DFT results

Zr$_{3}$PdCu$_{2}$Al$_{3}$ (space group P-62m)
functional: HSE12s+SOC
volume: 17 Å³/atom

BaSrI3Cl (space group R3m)
functional: HSE
volume: 42 Å³/atom

trirutile MgBi$_{2}$O$_{6}$, -0.5% equibiaxial strain in (001)
functional: PET-OMat-S (machine-learned potential)
volume: 13 Å³/atom

Sc4PAsBi2 (space group P2/m)
functional: HSE
volume: 23 Å³/atom

KNaTiF$_{6}$ (space group P312), +3% equibiaxial strain in (10-10)
functional: DFT-LDA
volume: 16 Å³/atom

ZnSiS3 (space group R-3)
functional: r2SCAN+D3(BJ)
volume: 18 Å³/atom

MgZrIrIn (space group F-43m)
functional: TM
volume: 18 Å³/atom

SrMgCu (space group P4/nmm)
functional: rev-vdW-DF2
volume: 26 Å³/atom

Ba$_{2}$GeI$_{6}$ (space group R-3m)
functional: r2SCAN+D3(BJ)
volume: 46 Å³/atom

MgTi$_{2}$Sn (space group P4/mmm)
functional: optB86b-vdW
volume: 18 Å³/atom

Mo$_{4}$AlSnC$_{2}$ (space group P-6m2)
functional: DFT-LDA
volume: 14 Å³/atom

Ti$_{6}$O (space group P-31m)
functional: GFN1-xTB (tight binding)
volume: 16 Å³/atom
measured: volume = 15.43 Å³/atom (diffraction)